Computed values

With HSE06@PBE, we obtain for monoclinic ZrSnO4 [C2] ((001) in-plane biaxial strain of +1%) a theoretical band gap E_g of 4.30 eV.

With DFT (LDA), we obtain for orthorhombic MgZn3S4 [Pmm2] ((001) in-plane biaxial strain of +3%) an atomic volume of 20.1 Å3/atom.

With PET-MAD-S 1.6 (machine-learned potential), we obtain for rhombohedral Zn5S3Te2 [R3m] a lowest optical phonon frequency at Γ (imaginary shown as negative) of 36.32 cm-1.

Calculations on HfTa3Si4 [Pmm2] with DFT (PBEsol) yield an electronic density of states near the Fermi level (within about 0.2 eV) of 0.460 states/eV per atom.

With DFT (PBEsol), we obtain for trigonal ZrTiNbN3 [P3m1] an a of 3.097 Å, a c of 7.598 Å, a D_calc of 7.208 g/cm³, an average nearest-neighbor distance of 2.170 Å, a shortest Ti–neighbor distance in the first coordination shell of 2.121 Å and a distance from titanium to the furthest atom in its first coordination sphere of 2.151 Å.

With DFT (PBE), we obtain for hexagonal iron germanide (FM state) a net magnetic moment μ of 0.68 μB/atom. In experiments on FeGe (B20, P213), the saturation moment per atom is 0.5 μB (bulk, field-saturated helimagnet).

Calculations on trigonal sulfur [P3_221] ((0001) in-plane biaxial strain of +1.5%) with HSE06@PBE yield a theoretical band gap E_g of 3.01 eV. As measured, unstrained S (native sulfur, Fddd) has a band gap of 2.6 eV (approximate).

With PW91, we obtain for orthorhombic InAgO [Cmme] an atomic volume of 18.9 Å3/atom.

With rVV10, we obtain for hexagonal Zn2PI [P-6m2] (at 0.5 gigapascals) a density of states at the Fermi level of 0.202 states/eV per atom and an average Fermi velocity of 4.935 10⁵ m/s.

Calculations on orthorhombic RhAgCu2 [Pmm2] with PET-OMat-S (machine-learned potential) yield a VRH shear modulus G of 44.05 GPa, an E_Hill of 119.5 GPa, a Hill-averaged Poisson ratio of 0.356, a speed of sound (longitudinal, polycrystalline) of 4.450 km/s, a transverse wave speed c_T in a polycrystalline solid of 2.105 km/s and a Debye temperature from elastic constants of 291.8 K.

With DFT (PBEsol), we obtain for trigonal SnSi5Ge6 [P3m1] ((0001) in-plane biaxial strain of +1.5%) an atomic volume of 22.9 Å3/atom.

Calculations on Sn [P4/nmm] (-1% uniaxial strain along [001]) with WC yield an electronic density of states near the Fermi level (within about 0.4 eV) of 0.539 states/eV per atom.

With DFT (LDA), we obtain for orthorhombic Cd2SSe [Pmn2_1] (shear strain of +1.2% between the [100] and [010] directions) an average nearest-neighbor distance of 2.513 Å, a shortest Se–neighbor distance in the first coordination shell of 2.580 Å and a distance from selenium to the furthest atom in its first coordination sphere of 2.598 Å.

With WC, we obtain for tetragonal In3AsSb2 [I-4m2] a ΔE_f of -0.10 eV atom⁻¹.

Calculations on orthorhombic Pb2HfTiO6 [Pmm2] ((001) in-plane biaxial strain of +0.8%) with PET-MAD-S 1.6+D3(BJ) (machine-learned potential) yield an atomic volume of 13.5 Å3/atom.

Calculations on tetragonal ZnHgTe2 [P-4m2] ((001) in-plane biaxial strain of +1.5%) with DFT (LDA) yield an atomic volume of 31.0 Å3/atom.

Calculations on rhombohedral CdZnTe2 [R-3m] with DFT (r2SCAN) yield an a of 4.164 Å, a c of 20.61 Å, a D_calc of 6.969 g/cm³ and an average nearest-neighbor distance of 2.921 Å.

Calculations on trigonal NbZr2O6 [P-3m1] ((0001) in-plane biaxial strain of +3.6%) with DFT (PBEsol) (remark: doubtful: the average over energy may be far from the value at the Fermi level itself, and can even change the other way) yield an electronic density of states near the Fermi level (within about 0.2 eV) of 0.637 states/eV per atom.

With DFT (PBE), we obtain for Lu2CdS4 thiospinel ((001) in-plane biaxial strain of +0.8%) a strain energy of 0.615 meV atom⁻¹ and an average in-plane stress (tensile positive) of 0.601 GPa.

Calculations on tetragonal Ba2TiTaO6 [P4/mmm] ((100) in-plane biaxial strain of +1.2%) with DFT (PBEsol) yield a theoretical band gap E_g of 0.00 eV.

With DFT (r2SCAN), we obtain for Sn3SiC2 [P3m1] (at 0.5 GPa) an electronic density of states near the Fermi level (within about 0.2 eV) of 0.267 states/eV per atom.

With PBE+D3(BJ), we obtain for hexagonal WMoS4 [P-6m2] ((0001) in-plane biaxial strain of +2%) an a of 3.213 Å, a c of 12.02 Å, a D_calc of 6.304 g/cm³, an average nearest-neighbor distance of 2.417 Å, a shortest W–neighbor distance in the first coordination shell of 2.420 Å and a distance from tungsten to the furthest atom in its first coordination sphere of 2.420 Å.

With PET-OMat-S+D3(BJ) (machine-learned potential), we obtain for cubic ReSTe [F-43m] an atomic volume of 20.9 Å3/atom. Experiment gives it a volume of 21.11 Å³/atom (296 K, diffraction).

With DFT (PBEsol), we obtain for CuAu-ordered InGaSb2 [P-4m2] (under uniaxial strain of +2.4% in the [100] direction) a lowest optical phonon frequency at Γ (imaginary shown as negative) of 42.53 cm-1.